First-principles data

cubic MgFe3C (Pm-3m) by PBEsol -> net magnetic moment 0.8 μB/atom
In5Al3P7As (R3m), Sb substituting for P (site 6 of 7), 1 in 28 by PET-OMat-S (machine-learned potential) -> substitution energy 0.9 eV
NiV2O6 (Amm2), (010) surface, 8.0 Å film by PBEsol -> largest spin moment on one atom 1.265 μB
FePdSb4 (P21/c), (010) surface, 12.7 Å film by HSE06 -> work function 4.3 eV
rhombohedral Y8BTe4Se3 (R-3m), substitutional sulfur impurity at the tellurium site (site 1 of 2), 1 of 8 replaced by HSE06 -> substitution energy 0.1 eV
orthorhombic CsCuZrSe3 (Cmcm), neutral cesium vacancy defect, 36-atom cell, chemical potentials of the pure elements by r2SCAN -> formation energy 2.8 eV
MoRhPt (I4mm) by PBEsol -> elastic Debye temperature 416.1 K
trigonal Eu2H3Br (P-3m1) by HSEsol -> net magnetic moment 2.3 μB/atom
tetragonal HgZnSe2 (I-42d) by Stillinger-Weber (force field) -> volume 25 Å³/atom
trigonal NbW2SnS8 (P3m1), substitutional indium impurity at the tungsten site (site 2 of 2), 1 of 6 replaced by r2SCAN -> density of states within about 0.4 eV of the Fermi level 0.339 states/eV per atom
InGaSe3 (Cc) by SCAN (remark: doubtful: it includes the strain energy of another functional's geometry) -> formation energy -0.6 eV/atom
rhombohedral Mg2CdZnTe4 (R3m) by r2SCAN -> hole mass (harmonic mean over directions) 0.343 m_e
orthorhombic Fe2PdAl2B2 (Cmmm), (100) surface plane, 7.2 Å thick layer by r2SCAN -> work function 4.4 eV
MgCd2Hg2S5 (Imm2), (100) surface, 6.2 Å film by HSEsol (remark: doubtful: it includes the strain energy of another functional's geometry) -> surface energy 0.4 J/m2
tetragonal BeAg2SiSe4 (I-4) by r2SCAN -> formation energy -0.5 eV/atom
zinc-blende AlAs (F-43m), (110) surface, 10.0 Å film by PBEsol -> ionization energy 5.4 eV; vs expt.: AlAs (F-43m): ionisation energy 6 eV
Ca2Pt3PdSi4 (C222), Sb substituting for Si (site 2 of 3), 1 in 12 by HSE06 -> substitution energy 0.9 eV
monoclinic Hf2Zr2VSe10 (C2/m) by HSE06+D3(BJ) -> calculated band gap 0.0 eV
monoclinic Cd4HgTe5 (Cm), neutral tellurium vacancy defect (site 4 of 5), calculated in a cell of 30 atoms by r2SCAN -> mean outward shift of the defect site's first shell of neighbours -0.237 Å, largest shift of a host atom 2.309 Å
Hf2Se3Te (P3m1) by optB88-vdW -> density of states within about 0.4 eV of the Fermi level 0.181 states/eV per atom
orthorhombic HfGeO4 (hafnium germanate) (P2_12_12) by MACE-MPA-0 (machine-learned potential) -> lowest optical phonon at the zone centre (negative if imaginary) 100.5 cm⁻¹
cubic magnesium peroxide, substitutional barium impurity at the magnesium site, 1 of 16 replaced by r2SCAN+rVV10 -> calculated widest gap near the Fermi level 4.147 eV, calculated gap between filled and empty levels 4.147 eV; vs expt.: MgO2 (Pa-3): optical gap 4.41 eV (nanostructure, UV-Vis absorption)
Pt2SSe3, neutral sulfur on the selenium site (site 6 of 6) in a sheet, calculated in a cell of 36 atoms by HISS -> calculated widest gap near the Fermi level 2.378 eV, calculated gap between filled and empty levels 2.378 eV
orthorhombic Cu2SnS2Se (Cmc2_1), (110) surface plane, 17.3 Å thick layer by optB86b-vdW (remark: doubtful: it includes the strain energy of another functional's geometry) -> surface energy 0.5 J/m2